Calculated properties

Crystal	Symmetry	System	Functional	Volume per atom [Å³/atom]	experimental value
InGa3O6	R3, #146	biaxial ε∥ = -1%, (0001) plane	GFN1-xTB (tight binding)	10.9	-
Mo3VS7Se	Cm, #8	at a pressure of 2 GPa	GFN1-xTB (tight binding)	16.6	-
15R-SiC	R3m, #160	under uniaxial strain of +0.5% in the [0001] direction	PET-OMAD-S (machine-learned potential)	10.4	unstrained SiC (P3m1): volume = 10.33 Å³/atom (diffraction)
SnMgO2	P4/nmm, #129	-	PBE+D3	15.3	-